DFT results

When Ag3BiCl6 (space group R-3, no. 148) is calculated with r2SCAN+rVV10, the net magnetic moment is 0.00 μB per atom.

We ran r2SCAN+U on Na2TiO3 (space group C2/m) and found that its net magnetic moment is 0.00 μB per atom.

We ran HSE06 on C3Na2O6 (space group C2/m, no. 12) and found that its net magnetic moment is 0.00 μB per atom.

When wurtzite MgTe (space group P63mc) is calculated with PBE, the net magnetic moment is 0.00 μB per atom.

When Br4MnTi (space group P-3m1, no. 164) is calculated with r2SCAN+rVV10, the net magnetic moment is 0.00 μB per atom.

We ran HSEsol on BrCl (space group Cmcm) and found that its net magnetic moment is 0.00 μB per atom.

When BaBiLiS3 (space group Cmcm, no. 63) is calculated with PBE, the net magnetic moment is 0.00 μB per atom.

We ran PBE on RbTbTe2 (space group R-3m, no. 166) (remark: 4f moments left out) and found that its net magnetic moment is 0.00 μB per atom.

When B2O11Si4 (space group I-4m2, no. 119) is calculated with PBE, the net magnetic moment is 0.00 μB per atom.

When HfNb2Ge2 (space group P4/mbm) is calculated with r²SCAN, the net magnetic moment is 0.00 μB per atom.

We ran r²SCAN on Cr2HgSe4 (space group P6_3mc, no. 186) and found that its net magnetic moment is 0.86 μB per atom. When Cr2HgSe4 (Fd-3m) is measured, the net moment is 0.857 μB/atom (give or take 0.1, at 2 K, by magnetometry, on a single crystal).

We ran r²SCAN on La2O6PbRe (space group P-1, no. 2) and found that its net magnetic moment is 0.00 μB per atom.

We ran PBEsol on TiMnH4 (space group I41/amd) and found that its net magnetic moment is 0.00 μB per atom.

We ran r2SCAN+rVV10 on ITe3Zr2 (space group P2_1/m, no. 11) and found that its net magnetic moment is 0.00 μB per atom.

When BeFe2PTi (space group P4/nmm, no. 129) is calculated with r2SCAN+rVV10 (remark: the magnetic order is undecided), the net magnetic moment is 0.00 μB per atom.

We ran r²SCAN on Tc (space group Im-3m) and found that its net magnetic moment is 0.00 μB per atom.